PdPt₃Si₄ [Pm], -1.5% [100] uniaxial strain; PBE; calculated electronic band gap 0.00 eV
GeO₈Si₃ [C2]; PBE; calculated electronic band gap 4.83 eV
Ge₄SSe₃ [Pm]; HSE06; calculated electronic band gap 1.32 eV; vs expt.: GeS0.25Se0.75 (alloy, Pnma): band gap = 1.27 eV (nanostructure, diffuse reflectance)
SSbScTe₂, two-dimensional (2D) nanosheet; HSE06; calculated electronic band gap 1.44 eV
C₂HfP₂Ta₃ [P3m1]; PBE; calculated electronic band gap 0.00 eV
marcasite-type FeSe₂; WC; calculated electronic band gap 0.37 eV; vs expt.: band gap = 1.0 eV (orthorhombic)
wurtzite AlN; GW (G0W0@PBE); calculated electronic band gap 5.65 eV; vs expt.: band gap = 6.2 eV (2H, direct)
Co₂GeNi₂Si₃ [Pm], (001) plane strained biaxially by +2.4%, remaining dimensions unchanged; PBE; calculated electronic band gap 0.00 eV
ZrMoS5 [I4mm], at 2 GPa; GFN1-xTB (tight binding); calculated electronic band gap 0.26 eV
C₂TlYZn [P4̄m2], using the ScZnTlC₂ cell parameters; PBE; calculated electronic band gap 0.00 eV
KBr [Fm-3m], on the lattice of KI; B3PW91; calculated electronic band gap 5.67 eV; vs expt.: unstrained KBr (rock-salt, Fm-3m): band gap = 7.5 eV (approximate)
CdI₃K [Pm3̄m]; r²SCAN; calculated electronic band gap 0.17 eV
GeO₄Sn [Cmmm], shear strain of +0.75% between the [100] and [001] directions; GW (G0W0@PBE); calculated electronic band gap 2.66 eV
MgO [Fm-3m], -1.6% biaxial strain in the (001) plane; PBE; calculated electronic band gap 4.65 eV; vs expt.: unstrained MgO (magnesia, Fm-3m): band gap = 7.8 eV
I₃P [R3̄], -1% [11̄00] uniaxial strain; PBEsol+D3(BJ); calculated electronic band gap 1.88 eV
In2GaYN4 [Pm], -2% uniaxial strain along [001]; LDA; calculated electronic band gap 0.63 eV
ScInSi2O7 [C2], +1.5% shear strain between [010] and [001]; PBEsol; calculated electronic band gap 3.59 eV
GaGe₂InTe₅ [P3m1]; rev-vdW-DF2; calculated electronic band gap 0.00 eV
γ-Ge3N4 [Fd-3m]; PBE; calculated electronic band gap 2.24 eV
InN₄ScY₂ [I4̄m2]; PBE0; calculated electronic band gap 2.48 eV
InScO3 [P63/mmc], on the lattice of InGaO3; HSE06; calculated electronic band gap 4.63 eV
Fe2CoPt3Ni2 [Pmm2]; PBE; calculated electronic band gap 0.00 eV
CdCl₆Pt [R3̄m]; HSE06@PBE; calculated electronic band gap 3.01 eV
Ge₃N₈Si₃ [R3], (0001) in-plane biaxial strain of -3.6%; PBEsol; calculated electronic band gap 3.16 eV